According to HSE06@PBE, BaHfO2S (space group P4/mmm, tetragonal) has a calculated smallest direct gap of 3.761 eV.
According to mBJ, GeSiO4 (space group P21/c) has a calculated smallest direct gap of 4.519 eV.
According to HSE06@PBE, CdZnW2O8 (space group P2, monoclinic) (at 10 GPa) has a calculated smallest direct gap of 4.773 eV.
According to optB88-vdW, CdZnSe2 (space group P3m1, trigonal) has a calculated smallest direct gap of 0.656 eV. Experimentally, CdZnSe2 (alloy, F-43m) has a band gap of 2.1 eV (experimental value quoted from Adachi's 2009 compilation).
According to PBEsol, YInN2 (space group Cm, monoclinic) has a calculated smallest direct gap of 1.330 eV.
According to HSE06@PBE, wurtzite zinc telluride (space group P63mc, hexagonal) has a calculated smallest direct gap of 2.239 eV. In the lab, ZnTe (P63mc) shows a band gap of 2.3 eV (nanostructure, micro-photoluminescence of single nanowires at room temperature).
According to PBE0@PBE, wurtzite gallium(III) nitride (space group P63mc, hexagonal) (+1.2% biaxial strain in the (11-20) plane) has a calculated smallest direct gap of 3.344 eV. In the lab, unstrained GaN (wurtzite, P63mc) shows a band gap of 3.45 eV (298 K).
According to PBE+D3(BJ), In2GaAl2As5 (space group R3m, rhombohedral) (-3% biaxial strain in the (11-20) plane, other dimensions held) has a calculated smallest direct gap of 0.345 eV.
At the GW (G0W0@LDA) level, zinc-blende beryllium selenide (space group F-43m, cubic) (-3.6% uniaxial strain along [111], other dimensions held) shows a calculated smallest direct gap of 5.467 eV. Measurements on unstrained BeSe (zincblende, F-43m) find a smallest direct gap of 5.5 eV (direct gap at zone centre).
According to PBE, magnesium germanium nitride (MgGeN2) (space group R3m, rhombohedral) (+1.5% biaxial strain in the (0001) plane, other dimensions held) (remark: doubtful: the gap is so narrow that the bands may be crossed or inverted) has a calculated smallest direct gap of 0.117 eV. When MgGeN2 (Pna21) is measured, the band gap is 4.28 eV (film, optical transmittance).
At the HSE06@PBE level, rutile hafnium dioxide (+3% biaxial strain in the (001) plane) shows a calculated smallest direct gap of 5.532 eV. In the lab, unstrained HfO2 (phase not stated) shows a smallest direct gap of 5.9 eV.
According to GW (G0W0@PBE), MgZnO2 (space group P-4m2, tetragonal) (-3% biaxial strain in the (001) plane) has a calculated smallest direct gap of 3.865 eV. In the lab, MgZnO2 (alloy, P63mc) shows a band gap of 4.5 eV (film).
According to LDA, NaLuO2 (space group R-3m) has a calculated smallest direct gap of 3.444 eV.
According to HSE06@PBE, Ge3Si3N8 (space group Imm2, orthorhombic) (+2.25% shear strain between [001] and [010]) has a calculated smallest direct gap of 3.213 eV.
At the HSE06@PBE level, Cs2LuAgI6 (space group Fm-3m, cubic) (+2.25% shear strain between [110] and [001]) shows a calculated smallest direct gap of 3.231 eV.
At the LAK level, WMoS3Se (space group P3m1, trigonal) (+1.2% biaxial strain in the (0001) plane) shows a calculated smallest direct gap of 1.568 eV.
At the PBE0@PBE level, Li2Zn3Te4 (space group P-43m, cubic) shows a calculated smallest direct gap of 2.994 eV.
According to B3LYP, sphalerite-type cadmium(II) selenide (+3% uniaxial strain along [001]) has a calculated smallest direct gap of 1.488 eV. In experiments on unstrained CdSe (zincblende, F-43m), the band gap is 1.7 eV (300 K).
At the HSE06@PBE level, YIn3O6 (space group R3, rhombohedral) shows a calculated smallest direct gap of 3.537 eV.
At the PBEsol level, orthorhombic lanthanum orthotantalate (+3% shear strain between [100] and [010]) shows a calculated smallest direct gap of 3.399 eV.
According to HSE03, YScTa2O8 (space group P2, monoclinic) (+1.6% uniaxial strain along [010]) has a calculated smallest direct gap of 5.514 eV.
At the PBE+rVV10L level, trisodium vanadate (Na3VO4) (space group I-42m, tetragonal) shows a calculated smallest direct gap of 4.056 eV.
At the vdW-DF-C09 level, 2H-tin(IV) sulfide (space group P-3m1, trigonal) shows a calculated smallest direct gap of 1.298 eV. Measurements on SnS2 (P-3m1) find a smallest direct gap of 2.88 eV (optical measurement).
At the GW (G0W0@PBEsol) level, rock-salt PbTe (space group Fm-3m) (+2% biaxial strain in the (001) plane) shows a calculated smallest direct gap of 1.097 eV. Experiment gives unstrained PbTe (rocksalt, Fm-3m) a smallest direct gap of 0.32 eV (300 K, direct).